Computed values

orthorhombic perovskite SmFeO3 was studied in vdW-DF-cx (remark: 4f moments left out), where its spin magnetic moment μS on the iron atom equals 3.50 μB. When SmFeO3 (Pnma) is measured, the ordered moment is 3.692 μB (single crystal, for Fe, single-crystal neutron diffraction at 300 K).